First-principles data

With PBE, we obtain for Al2 C1 S1 (P3m1) a volume of 15.8 Å³/atom.
With PET-OMat-S (machine-learned potential), we obtain for As1 Mn1 Na1 O4 (Pnma) (remark: not the ground state) a volume of 13.4 Å³/atom. In the lab, it shows a volume of 12.76 Å³/atom (diffraction).